| Compound | Space group | Case | Method | Remark | Calculated band gap E_g [eV] | experiment |
|---|---|---|---|---|---|---|
| Pt2PdZn4 | I4/mmm | - | HSE06 | - | 0.00 | - |
| Cd2Mg3O5 | Immm | on the lattice of Mg3Zn2O5 | HSE06 | - | 3.41 | - |
| Cu2HgPbS2Te2 | Fmm2 | - | HSE06 | - | 0.00 | - |
| Ca2IN | P63/mmc | +3% biaxial strain in the (10-10) plane, other dimensions held | r2SCAN | - | 2.73 | - |
| chalcopyrite AgGaS2 | I-42d | -1.5% uniaxial strain along [001] | PBEsol | - | 0.95 | unstrained AgGaS2 (I-42d): band gap = 2.73 eV (direct) |
| Mg2CdZnTe4 | R3m | - | MS0 | - | 1.48 | - |
| Cu2Ga2Se3S | C2 | at 3 GPa | evGW0@r2SCAN | - | 1.34 | CuGaS0.5Se1.5 (alloy, I-42d) at ambient pressure: band gap = 1.87 eV (experimental value quoted from Samanta) |
| Br6MgSn | R-3 | +3% biaxial strain in the (0001) plane | r2SCAN+D3(BJ) | - | 1.59 | - |
| Pd7Ti | I4/mmm | +1.2% biaxial strain in the (100) plane | HSE06 | - | 0.00 | - |
| CeIN | P4/nmm | - | HSE06+D3(BJ) | - | 2.24 | - |
| O4ScTa | I41md | on the lattice of IrTaO4 | TASK | - | 4.52 | - |
| OSSrZn | P63mc | - | DSH | - | 4.62 | - |
| Al7As4Sb3 | R3m | - | BLYP | - | 0.57 | Al7As4Sb3 (alloy, F-43m): band gap = 1.64 eV (film, photocurrent spectrum) |
| Ag2MgS4Sn | I-42m | on the lattice of MgAg2SnSe4 | HSEsol | - | 1.41 | - |
| FeGaLa2O6 | R-3 | - | HISS | not the ground state | 4.34 | - |
| Si5C3 | I-42m | +1.5% uniaxial strain along [001] | LDA | - | 0.30 | - |
| cubic CdF2 | - | -0.75% uniaxial strain along [111] | GW (G0W0 from HSE06) | - | 6.46 | unstrained CdF2 (Fm-3m): band gap = 8.0 eV (approximate value) |
| Pb5S2Se2Te | R3m | -1% uniaxial strain along [0001] | HSE06 | - | 0.82 | - |
| IrPtSn4 | P4/mmm | - | HSE06 | - | 0.00 | - |
| PtS5SeSn2 | P3m1 | - | r2SCAN | - | 0.94 | - |
| Cu4HgO5 | I4/m | - | HSE06 | doubtful: the run may have ended in a false, metastable or unconverged electronic or spin state | 0.00 | - |
| Al2B3N5 | I-4m2 | - | r2SCAN | - | 3.09 | - |
| half-Heusler PdSbSc | - | - | HSE12 | - | 0.58 | band gap = 0.23 eV |
| Hf2S3Se | C2/m | - | HISS | - | 1.82 | - |